As measured, Al2O3 (corundum, R-3c) has a highest zone-centre phonon of 751 cm⁻¹ (ceramic, Raman backscattering). Within PBEsol, bixbyite-type Al$_{2}$O$_{3}$ (remark: without LO-TO splitting) is found to have a maximum zone-center phonon frequency (no LO-TO splitting) of 795 cm-1.